| Formula | Symmetry | Case | measured | Theory | Remark | Result |
|---|---|---|---|---|---|---|
| D022 niobium trialuminide | - | - | a = 3.832, c = 8.597 Å (D0_22, polycrystal, about 0.9 at.% Ni dissolved, X-ray diffraction); NbAl3 (DO22, I4/mmm): density = 4.5 g/cm³ (approximate) | DFT-PBEsol | - | unit-cell edge length a 3.826 Å; unit-cell edge length c 8.572 Å; mass density 4.602 g/cm^3; average nearest-neighbor distance 2.705 Å; shortest bond length from Al to its first coordination sphere 2.705 Å; maximum distance from Al to its first-shell neighbors 2.873 Å |
| O4 Sb1 Tl1 V1 | P4$_3$22 | - | - | DFT-r2SCAN | - | maximum atom-resolved spin moment 0.000 Bohr magnetons |
| antiperovskite Ca$_3$PbO | Pm-3m | - | - | WC | doubtful | isotropic aggregate V$_P$ 4.758 km/s; S-wave velocity of the polycrystalline material 2.932 km/s; Θ$_D$ (elastic) 342.7 K |
| Br1 Fe1 P1 Rb1 | Cc | +3% uniaxial strain along [001] | - | DFT-r2SCAN | doubtful | electronic DOS in a window of about ±0.2 eV centered on the Fermi energy 0.550 states/eV per atom |
| Ta1 Zr1 | Cmmm | - | - | PET-OMat-S (machine-learned potential) | - | Θ$_D$ (elastic) 140.3 K |
| Ca1 O2 Zn1 | P3m1 | -1.5% biaxial strain in the (11-20) plane | - | DFT (LDA) | without LO-TO splitting | maximum zone-center phonon frequency (no LO-TO splitting) 541 cm-1 |
| Fe1 Pd2 Pt1 | Fm-3m | at 4 GPa | - | WC | - | magnetic moment per atom 0.95 μB per atom |
| cristobalite-type BPO4 | I-4 | - | - | DFT-PBE | doubtful | hole effective mass m$_h$* harmonically averaged over directions 3.846 mₑ |
| Ni9Al2Ge | P4/mmm | - | - | DFT (LDA) | doubtful: it includes the strain energy of another functional's geometry | formation energy from the elements -0.42 eV/atom |
| β-Si3N4 | P63/m | +1.5% biaxial strain in the (11-20) plane | - | MACE-MPA-0 (machine-learned potential) | - | strain energy E$_s$ 6.802 meV/atom; mean in-plane stress (negative in compression) 6.723 GPa |
| Au1 Sn3 | Fm-3m | - | - | PET-OMAD-S (machine-learned potential) | - | average volume per atom 23.7 Å³/atom |
| Al3 As4 Ga3 P2 | P3m1 | +2.25% shear strain between [1-100] and [0001] | - | GLLB-SC | doubtful | electron effective mass 0.13 mₑ |
| Al1 N3 Sc1 Y1 | P3m1 | +1% biaxial strain in the (0001) plane | - | DFT-PBE | - | average volume per atom 11.7 Å³/atom |
| FeSi-type RuGe | - | -0.75% biaxial strain in the (001) plane | - | DFT-PBEsol | - | lowest q = 0 optical phonon frequency ν$_{opt}$ (minus sign if imaginary) 116.8 cm-1 |
| Bi1 Ge1 S4 Sb1 | I-4m2 | at 4 GPa | - | DFT-PBEsol | - | unit-cell edge length a 5.392 Å; unit-cell edge length c 10.52 Å; mass density 5.774 g/cm^3; average nearest-neighbor distance 2.647 Å; shortest bond length from Bi to its first coordination sphere 2.696 Å; maximum distance from Bi to its first-shell neighbors 2.764 Å |
| I6 Ti1 V1 | P-31m | - | - | LDA (VWN) | - | electronic DOS in a window of about ±0.2 eV centered on the Fermi energy 0.761 states/eV per atom; spin polarisation of the electronic states near the Fermi level 67.14 %; maximum atom-resolved spin moment 2.055 Bohr magnetons |
| K2TaNbO6 | P4mm | - | - | DFT-r2SCAN | - | average volume per atom 12.9 Å³/atom |
| O5 Ti1 W1 | Amm2 | - | - | MACE-MPA-0 (machine-learned potential) | - | average volume per atom 13.6 Å³/atom |
| Mo1 S8 W3 | Imm2 | +0.8% biaxial strain in the (010) plane | - | GFN1-xTB (tight binding) | - | electron effective mass 0.77 mₑ |
| MgZn2O3 | Imm2 | +2% biaxial strain in the (001) plane | - | DFT-PBE | - | average volume per atom 12.4 Å³/atom |
| Ga1 In1 Te2 | - | two-dimensional crystal | - | MS2 | doubtful | VBM depth below vacuum 5.53 eV |
| lanthanum oxide iodide (LaOI) | P4/nmm | - | volume = 26.12 Å³/atom (diffraction) | SevenNet-0 (machine-learned potential) | - | average volume per atom 28.3 Å³/atom |
| CoPtNi2 | P4mm | - | - | DFT-PBEsol | - | calculated VBM–CBM gap 0.00 eV |
| Cu2Bi2PNCl2 | R3m | at 1.5 GPa | - | DFT-r2SCAN | - | electronic DOS in a window of about ±0.2 eV centered on the Fermi energy 0.614 states/eV per atom |
| calcium zirconium trioxide (CaZrO$_3$) | Pnma | - | density = 4.621 g/cm³ (perovskite type, X-ray cell volume), a = 4.02 Å (perovskite, pseudocubic cell, on the paper's own axes) | DFT (LDA) | - | mass density 4.793 g/cm^3; average nearest-neighbor distance 2.120 Å; unit-cell edge length a 5.709 Å; lattice constant b 7.907 Å; unit-cell edge length c 5.504 Å; mean distance d$_{avg}$ of the 6 nearest atoms from the Zr site 2.081 Å |
| ScTiC2 | R-3m | -2% uniaxial strain along [0001] | - | DFT-PBEsol | - | ⟨ε$_⊥$⟩ 0.624 % |
| rutile titanium(IV) oxide | - | - | volume = 10.41 Å³/atom (diffraction) | PET-OMat-S (machine-learned potential) | - | average volume per atom 10.7 Å³/atom |
| Al1 As6 Ga6 Sb1 | Cm | at 4 GPa | - | HSE06@PBE | - | calculated minimum direct band gap 1.415 eV |
| B6 Co12 Nd1 | R-3m | - | - | DFT-PBE | - | average volume per atom 10.0 Å³/atom |
| Se1 Sn1 Te1 | P-3m1 | - | - | rVV10 | - | mass density 5.835 g/cm^3; average nearest-neighbor distance 2.919 Å; unit-cell edge length a 4.062 Å; unit-cell edge length c 12.96 Å; mean distance d$_{avg}$ of the 6 nearest atoms from the Sn site 3.109 Å |
| Cd6 S3 Se1 Te2 | P3m1 | - | - | r2SCAN+D3(BJ) | doubtful: the gap is so narrow that the bands may be inverted | hole effective mass m$_h$* harmonically averaged over directions 0.265 mₑ |
| Al4 As4 In1 Sb1 | Imm2 | +2.4% uniaxial strain along [100], other dimensions held | - | DFT (LDA) | - | electron effective mass 0.09 mₑ |